DFT results

Crystal; Space group; Case; lab value; Method; Theoretical lowest direct bandgap [eV]
AlN; Fm-3m; -2% biaxial strain in the (001) plane; AlN (F-43m): smallest direct gap 5.93 eV (film, spectroscopic ellipsometry); GW (G0W0@LDA); 7.184